ordered Ge0.25Si0.75 (P-4m2), Ge_Si^{0} center (next to 4 Si), supercell size: 32 atoms by revPBE => calculated largest gap near EF 0.423 eV, calculated HOMO-LUMO gap 0.423 eV
BaSrTi2O6 (Cm) by PBEsol => calculated largest gap near EF 2.112 eV, calculated HOMO-LUMO gap 2.112 eV; vs experiment: BaSrTi2O6 (alloy, Pm-3m): band gap 3.46 eV (film, optical absorption edge)
tin nitride Sn3N4 (P31c), Ge_Sn center (site 1 of 2), 1 of 12 replaced by HSE06 => calculated largest gap near EF 1.607 eV, calculated HOMO-LUMO gap 1.607 eV; vs experiment: undoped Sn3N4 (γ, spinel, Fd-3m): band gap 1.55 eV
chalcopyrite ZnGeP2 (I-42d) by LAK => calculated largest gap near EF 1.790 eV, calculated HOMO-LUMO gap 1.790 eV; vs experiment: band gap 2.0 eV (single crystal, absorption edge and electroreflectance)
Ge2SiN4 (I-42d), In_Si center, 1 of 4 replaced by LAK => calculated largest gap near EF 2.834 eV, calculated HOMO-LUMO gap 0.000 eV
ordered CdSe0.75Te0.25 (Cm) by MS2 => calculated largest gap near EF 0.639 eV, calculated HOMO-LUMO gap 0.639 eV
silver indium gallium telluride Ag2InGaTe4 (I-4), Cd_Ga center, 1 of 4 replaced by PBE+D3 => calculated largest gap near EF 0.336 eV, calculated HOMO-LUMO gap 0.000 eV; vs experiment: AgGa0.5In0.5Te2 (alloy, I-42d): band gap 1.12 eV (film, 295 K, optical absorption edge)
2H-MoS2, +1.5% biaxial strain in the (0001) plane by PBE0 => calculated largest gap near EF 2.020 eV, calculated HOMO-LUMO gap 2.020 eV
AgNa5O2Te (P4/mmm) by PBE => calculated largest gap near EF 1.533 eV, calculated HOMO-LUMO gap 1.533 eV
α-Si3N4, O_N center (site 1 of 4), 1 of 16 replaced by PBE => calculated largest gap near EF 2.384 eV, calculated HOMO-LUMO gap 0.766 eV; vs experiment: undoped Si3N4 (P31c): optical gap 5.6 eV (powder, diffuse reflectance edge)
NaLiClBr (R3m) by PBE => calculated largest gap near EF 4.499 eV, calculated HOMO-LUMO gap 4.499 eV
MoWSe2Te2 (P3m1), W_Mo^{0} center, supercell size: 24 atoms by rev-vdW-DF2 => calculated largest gap near EF 0.537 eV, calculated HOMO-LUMO gap 0.537 eV